DFT results

compound  space group  case  functional  remark  result  experimental value
Bi4Te2Se  R-3m  +0.8% uniaxial strain along [1-100]  PBE+D3(BJ)  -  E_strain 0.329 meV atom⁻¹; uniaxial stress σ (positive in tension) 0.399 GPa  -
orthorhombic yttrium orthoniobate  Cmmm  at 4.5 GPa  GW (G0W0@PBE)  -  computed Eg (direct) 3.820 eV  YNbO4 (monoclinic fergusonite, C2/c) at ambient pressure: band gap 4.55 eV (powder, UV-vis diffuse reflectance)
orthorhombic Pt2MoSi3  Pmc2_1  (001) in-plane biaxial strain of +2%  WC  -  DOS within ~0.4 eV of EF 0.216 states/eV per atom  -
trigonal In2NP  P3m1  -  optB88-vdW  -  average volume per atom 21.3 A^3/atom  -
hexagonal Hg13Au9Eu4  P-6m2  -  PBE+U  -  cell parameter a 13.66 Å; c 4.036 Å  -
monoclinic V2ZnCoO7  C2  -  r2SCAN  -  maximum local spin moment 2.630 μ_B  -
tetragonal Zn6YLiP5  I4mm  at 1 GPa  LDA  -  DOS within ~0.4 eV of EF 0.237 states/eV per atom  -
orthorhombic NiPtGe2  Pmc2_1  uniaxial strain ε = +1% along [001]  PET-OMat-S (machine-learned potential)  -  average volume per atom 15.3 A^3/atom  -
Sn2HfS5Se  -  two-dimensional structure, biaxial strain ε∥ = -2.4%  PBE  -  E_vac − E_VBM 5.88 eV  -
Al4PN3  Cm  -  r2SCAN+D4  -  E_form -1.19 eV/atom  -
monoclinic Zn5Ni4Pt  C2/m  uniaxial strain ε = -1.5% along [100]  PBE  doubtful: it includes the strain energy of another functional's geometry  E_strain 3.040 meV atom⁻¹  -
rhombohedral TiPbN2  R-3m  -  PBEsol  doubtful: it includes the strain energy of another functional's geometry  E_form -0.48 eV/atom  -